## ordered NbS1.5Se0.5 [P3m1], under biaxial strain of -1% in the (0001) plane
GFN1-xTB (tight binding) results
volume: 16.2 Å³ per atom

## beta-cristobalite SiO2 [I-42d]
SevenNet-0+D3(BJ) (machine-learned potential) results
volume: 14.8 Å³ per atom
measured: SiO2 (P3221): volume 12.55 Å³/atom (diffraction)

## WC [Fm-3m]
r2SCAN results
volume: 10.4 Å³ per atom
measured: WC (P-6m2): volume 10.38 Å³/atom (diffraction)

## Al4NiRu [I4/mmm], under biaxial strain of -1% in the (001) plane
PET-OMat-S (machine-learned potential) results
volume: 15.9 Å³ per atom

## Ir3RuO8 [C2/m]
r2SCAN results
volume: 10.7 Å³ per atom

## ordered Si0.5Ge0.5 [P-6m2], uniaxial [11-20] strain of -1%
GFN1-xTB (tight binding) results
volume: 23.1 Å³ per atom

## NiFe3Ti5Sb4 [R3m]
PBE results
volume: 16.8 Å³ per atom

## spinel Cr2CuS4, under 1.5 GPa pressure
PBEsol results
volume: 16.1 Å³ per atom
measured: Cr2CuS4 (Fd-3m) at ambient pressure: volume 16.86 Å³/atom (diffraction)

## IrMoSi [F-43m]
MACE-MPA-0 (machine-learned potential) results
volume: 16.8 Å³ per atom

## AlIn2Y2N5 [R-3m], under biaxial strain of +2% in the (0001) plane
PBEsol results
volume: 12.8 Å³ per atom

## 14H-SiC, under biaxial strain of -1.2% in the (0001) plane
GFN1-xTB (tight binding) results
volume: 11.1 Å³ per atom
measured: unstrained SiC (P3m1): volume 10.35 Å³/atom (diffraction)

## Zr2ZnMgO6 [Cm]
r2SCAN results
volume: 11.0 Å³ per atom

## ZrSiS [P4/nmm]
MACE-MPA-0 (machine-learned potential) results
volume: 16.8 Å³ per atom
measured: volume 16.95 Å³/atom (diffraction)

## ordered InP0.6As0.4 [I-4m2]
PBEsol results
volume: 27.0 Å³ per atom

## HBr [I4mm]
MACE-MPA-0+D3(BJ) (machine-learned potential) results
volume: 25.4 Å³ per atom
measured: HBr (Cmc21): volume 23.36 Å³/atom (diffraction)

## cubic SnBaO3 [Pm-3m], uniaxial [110] strain of -1.5%
PBEsol results
volume: 13.9 Å³ per atom
measured: unstrained SnBaO3 (Pm-3m): volume 13.87 Å³/atom (diffraction)